DFT results

* (10-10)-oriented wurtzite GaP surface, film thickness 9.9 Å: GGA-PBE electron affinity 3.83 eV [expt.: GaP (F-43m): electron affinity = 4 eV (300 K)]
* As2Te3 (No. 12), 2D slab, 4 layers thick: HSE06@PBE electron affinity 4.18 eV
* GaAs, slab cut parallel to the (110) plane, roughly 10 Å in thickness, outermost As sites occupied by Sb: HSE06@PBE electron affinity 3.87 eV
* (100)-oriented SnGeO4 surface (No. 65), film thickness 6.5 Å: vdW-DF-cx electron affinity 7.05 eV
* (11-20)-oriented YLaO3 surface (No. 156), film thickness 7.6 Å: WC electron affinity 0.66 eV
* MoWS2Se2 (No. 8), 2D slab, 1-layer-thick film: LDA electron affinity 4.16 eV
* wurtzite InAs (P63mc), (10-10) surface, 18.7 Å film: PBE0+D3(BJ) electron affinity 3.96 eV [expt.: InAs (F-43m): electron affinity = 4.88 eV]
* BaS, slab cut parallel to the (110) plane, roughly 11 Å in thickness, outermost Ba sites occupied by Pb: GGA-PBEsol electron affinity 4.63 eV
* Pt3S2Se4, 2D slab: rev-vdW-DF2 electron affinity 4.36 eV
* SiO2, slab cut parallel to the (001) plane, roughly 9 Å in thickness, outermost O sites occupied by Se: RPBE+D3 electron affinity 3.93 eV
* WSeTe (No. 164), 2D slab, 1-layer-thick film: rev-vdW-DF2 (remark: doubtful) electron affinity 3.99 eV
* (11-20)-oriented CuPt-ordered AlGaAs2 surface, film thickness 12.2 Å: PBE+D3(BJ) electron affinity 3.98 eV
* 3R-MoSSe (No. 160), 2D slab, 1-layer-thick film: PBE+rVV10L (remark: doubtful) electron affinity 4.41 eV
* (001)-oriented m-ZrO2 surface, film thickness 10.6 Å: r²SCAN (remark: doubtful: a label or description may not fit the structure that was computed) electron affinity 3.08 eV [expt.: ZrO2 (phase not stated): electron affinity = 2.5 eV]
* (010)-oriented SnAg2BaSe4 surface (No. 23), film thickness 11.1 Å: AM05 electron affinity 3.93 eV
* Cd2SeTe (P3m1), (11-20) surface, 11.3 Å film: GGA-PBE electron affinity 4.23 eV
* (100)-oriented CGeSi4 surface (No. 44), film thickness 3.6 Å: GGA-PBEsol electron affinity 4.17 eV
* CdI2-type MgCl2, 2D slab, 1-layer-thick film: LDA electron affinity 2.72 eV
* vacancy-ordered double perovskite Cs2MoCl6 (Fm-3m), (111) surface, 6.1 Å film: r²SCAN electron affinity 5.08 eV
* (010)-oriented Ge2Sb2Se5 surface (No. 8), film thickness 5.6 Å: LDA electron affinity 3.86 eV
* BiSbTe3 (No. 160), 2D slab, 3 layers thick: HSEsol (remark: doubtful) electron affinity 4.67 eV
* Hf4Se3S5 (No. 8), 2D slab, 3 layers thick: LDA electron affinity 5.48 eV
* WSiO4 (I41md), (110) surface, 4.3 Å film: GGA-PBE electron affinity 5.14 eV
* (10-10)-oriented wurtzite CdTe surface (No. 186), film thickness 16.2 Å: PBE+D3 electron affinity 4.18 eV [expt.: CdTe (F-43m): electron affinity = 4.28 eV]
* BaH2 (Pnma), (100) surface, 9.9 Å film: vdW-DF-cx electron affinity 1.57 eV
* (001)-oriented alpha-cristobalite-like CO2 surface (No. 92), film thickness 7.1 Å: GGA-PBE electron affinity 3.71 eV
* LiBC5, slab cut parallel to the (010) plane, approximately 12 Å in thickness, {10-10}-oriented with respect to the parent hexagonal axes: GGA-PBE electron affinity 4.95 eV
* (11-20)-oriented La2O2Se surface (No. 164), film thickness 4.0 Å: GGA-PBEsol electron affinity 2.02 eV
* (11-20)-oriented phase III KNO3 surface, film thickness 11.0 Å: revTPSS electron affinity 2.75 eV
* BiSb3Se2Te3S, 2D slab: GGA-PBEsol (remark: doubtful) electron affinity 4.45 eV
* (0001)-oriented Cu3InO2 surface (No. 166), film thickness 6.5 Å: PBE+U electron affinity 3.48 eV
* (100)-oriented Al4GaSb5 surface (No. 44), film thickness 8.7 Å: HSE06+D3(BJ) electron affinity 3.95 eV